As measured, LaTe3 (Cmcm) has a work function of 4.7 eV (film, 20 nm, (010) face, Kelvin probe force microscopy immediately after exfoliation). Within r2SCAN+rVV10, the (010) surface of LaTe3 in Cmcm is found to have a work function of 5.21 eV.
The (120) facet of In₉Ni₄Tb₁₁ in Cmmm (NSP calculation) was studied in r2SCAN, where its work function equals 3.59 eV.
The (110) facet of Pd₂ZrCa in Fm3̄m was studied in r2SCAN, where its work function equals 3.13 eV.
Within r2SCAN, the (11-2) surface of Cu7Ge3 in C2/m is found to have a work function of 4.67 eV.
The (011) surface of Zr5TiN6 in Cmcm was studied in r2SCAN, where its work function equals 3.63 eV.
Within r2SCAN+rVV10, the (001) facet of BiBa₄S₂ in Cmcm is found to have a work function of 2.58 eV.
Within r2SCAN, the (021) surface of ZrTi2O in Cmmm is found to have a work function of 3.71 eV.
Within PBEsol, the (131) facet of NiNbB₃ in Cmcm (NSP calculation) is found to have a work function of 4.69 eV.
The (520) facet of LaIrSi-type PtBaAs was studied in r2SCAN, where its work function equals 3.03 eV.
Within r2SCAN, the (201) facet of Mn₄ThCaGe₄ in Cmmm is found to have a work function of 3.77 eV.
The (111̄) facet of Hf₄ON in P2₁/c was studied in r2SCAN+rVV10, where its work function equals 3.59 eV.
The (001) facet of Pd₅Tb₂Ge₂ in P4/mmm was studied in r2SCAN, where its work function equals 3.16 eV.